Simulation summary

Calculations on Rb2AgRhI6 [C2/m] (no spin) with r2SCAN+rVV10 yield a ΔEf of -0.84 eV/atom.
Calculations on Sr2SnS4 [Ama2, no. 40] with r2SCAN+rVV10 yield a ΔEf of -1.65 eV/atom.
With DFT-r2SCAN, we obtain for GeSi2O6 [P31, no. 144] a ΔEf of -2.59 eV/atom.
With DFT-r2SCAN, we obtain for YRh2Ge2 [I4/mmm, no. 139] a net magnetization of 0.00 μ_B/atom.
Calculations on Nd2Ti2O7 [I-42d] with DFT-HSE06 (remark: 4f levels left out) yield a calculated bandgap of 4.55 eV.
Calculations on LiTiPtIn [F-43m, no. 216] with DFT-r2SCAN yield an average volume per atom of 15.8 Å3/atom.
With r2SCAN+rVV10, we obtain for CsAlAs2 [P42/mnm, no. 136] a ΔEf of -0.63 eV/atom.
With r2SCAN+rVV10, we obtain for orthorhombic cobalt ditelluride [Pnnm, no. 58] a D_calc of 7.90 g/cm³, a cohesive energy of 3.53 eV/atom and a density of states at the Fermi level of 0.26 per eV per atom. When it is measured, the density is 8 g/cm³ (marcasite, from X-ray cell) and the cohesive energy is 3.1 eV per atom (marcasite, atomization enthalpy at 298 K, emf cell).
Calculations on PtGeS [P213, no. 198] with r2SCAN+rVV10 yield an average volume per atom of 16.9 Å3/atom.
With DFT-PBEsol, we obtain for Nb3Si2 [P4/mbm, no. 127] a logarithmic average phonon frequency ω_log of 20.3 meV, a London magnetic penetration depth of the defect-free crystal of 62 nm, a clean-limit coherence length of 58 nm, a Fermi-surface variation of the superconducting energy gap Δ of 39 % and a λep⟨(ħω)²⟩ of 395 meV².
Calculations on AlSbO3 [R-3] with G0W0@r2SCAN yield a calculated minimum direct gap minus fundamental gap from G0W0, excluding exciton binding of 0.83 eV.
With DFT-r2SCAN, we obtain for Tl4SrS3 [I4/mcm] an average volume per atom of 27.3 Å3/atom.
With DD-RSH-CAM with spin-orbit coupling, we obtain for Cs2TeSeS [Cc, no. 9] a calculated bandgap of 2.36 eV.
With DFT-r2SCAN, we obtain for lead indium tantalate [R3, no. 146] a D_calc of 9.65 g/cm³, an energy above the convex hull of competing phases of 33 meV atom⁻¹ and a cohesive energy of 5.38 eV/atom.
With an optimally tuned hybrid with spin-orbit coupling, we obtain for Hg2SiO4 [Fddd, no. 70] a calculated bandgap of 3.70 eV.
With DFT-r2SCAN, we obtain for Ag3VS4 [P-43m, no. 215] an average volume per atom of 26.8 Å3/atom.
Calculations on AgAlCl5 [I-4, no. 82] with r2SCAN+rVV10 yield a ΔEf of -1.26 eV/atom.
With r2SCAN+rVV10, we obtain for TlAgS [Pnma] a DOS effective mass of electrons mde of 0.60 mₑ, an electron effective mass in the lightest direction of 0.23 mₑ, a heaviest principal electron mass of 0.54 mₑ, an energy separation to the next conduction band at the CBM of 0.80 eV, a hole density-of-states effective mass of 1.31 mₑ and a smallest principal effective mass of holes of 0.60 mₑ.
Calculations on BaYAgTe3 [Cmcm, no. 63] with r2SCAN+rVV10 yield an average volume per atom of 32.0 Å3/atom. As measured, BaYAgTe3 (Cmcm) has a volume of 31.42 Å³/atom (diffraction).
With DFT-r2SCAN, we obtain for NaSc2BF2 [P-3m1, no. 164] a ΔEf of -1.99 eV/atom.
Calculations on LiCrS2 [P-3m1] with r2SCAN+rVV10 yield an effective mass of electrons of 1.37 mₑ.
Calculations on ZrCuSiAs-type LaZnAsO (temperature: 300, grain: 20) with Boltzmann equation in r2SCAN yield an orientation-averaged phonon thermal conductivity at 300 K from r²SCAN Boltzmann transport calculations of 6.14 W/m-K, a lattice thermal conductivity along the least conductive direction at 300 K (BTE, r2SCAN) of 3.16 W/m-K, a max-to-min anisotropy ratio of the phonon thermal conductivity at 300 K from r²SCAN BTE calculations of 2.41, a mean fractional phonon linewidth at T = 300 K from r²SCAN Boltzmann transport calculations of 2.0 %, a r2SCAN BTE coherent share of κ_lat at 300 K of 2 % and a r2SCAN lattice thermal conductivity at 300 K for a grain size of 20 nm of 2.9 W/m-K.
Calculations on SrMg3Ga [P4/nmm, no. 129] with r2SCAN, from the optical spectrum yield a conduction-electron plasma energy of 3.47 eV.
With DFT-r2SCAN, we obtain for magnesium orthotitanate [Imma, no. 74] (temperature: 300) a largest principal value of the r2SCAN BTE lattice thermal conductivity tensor at 300 K of 18.05 W/m-K, an average lattice thermal conductivity κL at 300 K without isotope scattering (Boltzmann transport equation, r2SCAN) of 16.51 W/m-K, a four-phonon contribution to the total scattering rate of heat-carrying phonons at 300 K (BTE, r2SCAN) of 4 % and a κ-weighted median phonon MFP (r2SCAN, BTE, 300 K) of 66.6 nm.